Task: estimate the r2SCAN+U result for NiPbNa2O4 (space group P2/m) (temperature: 300) (remark: without scattering by spins).
Answer: lattice thermal conductivity along the most conductive direction at 300 K (BTE, r2SCAN+U) 7.42 W/m·K, average lattice thermal conductivity of the isotopically pure crystal at 300 K (BTE, r2SCAN+U) 5.71 W/m·K, κL along a at 300 K (BTE, r2SCAN+U) 6.10 W/m·K, lattice contribution to the thermal conductivity along b at 300 K (Peierls–Boltzmann equation, r2SCAN with a Hubbard U correction) 7.42 W/m·K and κL along c at 300 K (r2SCAN+U, phonon BTE) 3.93 W/m·K

Task: estimate the r²SCAN result for Cs4BiZnInTe3 (space group Pma2) (temperature: 300).
Answer: c-axis lattice thermal conductivity at 300 K from the Boltzmann transport equation with r2SCAN 0.30 W/m·K

Q: What does r²SCAN give for Al2BeGeN4 (space group I-42m) (temperature: 300)?
A: The phonon thermal conductivity κph in the direction where it is highest, from the Boltzmann equation with r2SCAN at 300 K is 87.35 W/m·K, the direction-averaged phonon thermal conductivity of the isotopically pure crystal at 300 K from the Boltzmann transport equation with r2SCAN is 95.63 W/m·K, the four-phonon contribution to the total scattering rate of heat-carrying phonons at 300 K (BTE, r2SCAN) is 1.7 %, the MFP below which phonons contribute 50% of κ_lat at 300 K (r²SCAN, BTE) is 187.1 nm, the r2SCAN phonon thermal conductivity in the a direction at 300 K from Boltzmann transport theory is 87.35 W/m·K and the lattice thermal conductivity along the b axis at 300 K (BTE, r2SCAN) is 87.35 W/m·K.

Task: estimate the r²SCAN result for Ga2MgGeSb4 (space group I-4).
Answer: formation enthalpy -0.16 eV per atom

Q: What does r2SCAN+rVV10 give for CdI2-type magnesium diiodide (space group P-3m1)?
A: The net magnetic moment μ is 0.00 μ_B/atom.

Q: What does r2SCAN+rVV10 give for BiSbTe3 (space group P21/m)?
A: The net magnetic moment μ is 0.00 μ_B/atom.

Q: What does r2SCAN+rVV10 give for Ga2InFe (space group P2_1/c)?
A: The shear elastic modulus is 67 GPa and the modulus of elasticity is 167 GPa.

Task: estimate the HSE06 result for ScSbS3 (space group Pnma).
Answer: calculated band gap 0.88 eV

Q: What does r2SCAN+rVV10 give for Ga6LiSi (space group R-3m) (temperature: 300)?
A: The phonon thermal conductivity κph in the direction where it is highest, from the Boltzmann equation with r2SCAN at 300 K is 3.52 W/m·K, the direction-averaged phonon thermal conductivity of the isotopically pure crystal at 300 K from the Boltzmann transport equation with r2SCAN is 3.24 W/m·K, the four-phonon contribution to the total scattering rate of heat-carrying phonons at 300 K (BTE, r2SCAN) is 12.5 %, the MFP below which phonons contribute 50% of κ_lat at 300 K (r²SCAN, BTE) is 111.7 nm, the r2SCAN phonon thermal conductivity in the a direction at 300 K from Boltzmann transport theory is 3.08 W/m·K and the lattice thermal conductivity along the b axis at 300 K (BTE, r2SCAN) is 3.08 W/m·K.

Q: What does HSE06 give for ScCsIBr3 (space group P2_1/c)?
A: The cell volume per atom is 43.9 Å3/atom.

Task: estimate the r²SCAN result for GeNbCl5F3 (space group P-1).
Answer: r2SCAN-calculated ε_inf 2.66

Q: What does HSE06 give for HgSi18C18 (space group P3m1)?
A: The calculated band gap is 0.14 eV.

Task: estimate the Boltzmann equation in PET-OMat, on a structure that the potential relaxed and DFT didn't, with Na's mass set to 39.1 result for DyNaF4 (space group Pnma) (temperature: 300, mass of: Na, mass: 39.1).
Answer: average κL at 300 K (MLIP, BTE, one element's mass modified) 1.49 W/m·K, κL along the highest-κL direction with one element's mass modified (BTE, MLIP, 300 K) 2.07 W/m·K, phonon thermal conductivity κph in the lowest-κ direction at 300 K, from the Boltzmann equation with an ML potential and a modified mass for one element 1.05 W/m·K, ratio of κph along the most conductive direction to that along the least conductive at 300 K with one element assigned a different mass (Boltzmann transport, ML force field) 1.98, MLIP-BTE mean phonon thermal conductivity κph at 300 K with no isotopic disorder and the atomic mass of one element replaced 1.49 W/m·K and MLIP-BTE average phonon linewidth normalized by frequency at 300 K with mass substitution on one element 7.70 %

Task: estimate the HSEsol result for Si31C33 (space group P-43m).
Answer: calculated band gap 2.15 eV

Q: What does G₀W₀@r2SCAN give for Ge5AsTe4 (space group I4/mmm)?
A: The Fermi-level band narrowing in r2SCAN-based single-shot GW is -3 %, the width of the occupied bands in r²SCAN-based single-shot GW is 9.42 eV and the quasiparticle residue ZF at the Fermi surface in G₀W₀ starting from r2SCAN is 0.75.

Q: What does r2SCAN, Reuss's bound at 300 K give for PtGeO4 (space group P2/m)?
A: The Reuss bulk modulus KR at 300 K (r2SCAN) is 238.2 GPa.

Task: estimate the r²SCAN result for ThLi2S3 (space group C2/m).
Answer: crystallographic density Dx 4.43 g/cm^3, decomposition energy ΔEd (compound minus competing phases) 38 meV atom⁻¹ and crystal binding energy relative to isolated atoms 4.87 eV per atom

Q: What does r²SCAN give for TlBiHf2B4O12 (space group R-3)?
A: The cell volume per atom is 12.8 Å3/atom.

Q: What does PBEsol give for Nb2Si3Sb (space group P4mm)?
A: The net magnetic moment μ is 0.00 μ_B/atom.

Q: What does G₀W₀@r2SCAN give for In5CdO8 (space group F-43m)?
A: The Fermi-level band narrowing in r2SCAN-based single-shot GW is -6 %, the width of the occupied bands in r²SCAN-based single-shot GW is 2.69 eV and the quasiparticle residue ZF at the Fermi surface in G₀W₀ starting from r2SCAN is 0.65.

Task: estimate the r²SCAN result for Na2AgPS4 (space group P21).
Answer: formation enthalpy -0.77 eV per atom

Task: estimate the r2SCAN+U result for V2O5 (space group P42/m).
Answer: formation enthalpy -2.22 eV per atom
In the lab, V2O5 (Pmmn) shows a formation enthalpy of -373 kcal/mol (298 K).

Q: What does r²SCAN give for the (100) facet of Ga2CdMg2Sb2Se3 (space group Imm2)?
A: The surface energy σ is 0.52 J m⁻².

Task: estimate the r2SCAN+rVV10 result for Hg2GeSe4 (space group I-4).
Answer: cell volume per atom 26.4 Å3/atom
When it is measured, the volume is 25.87 Å³/atom (150 K, diffraction).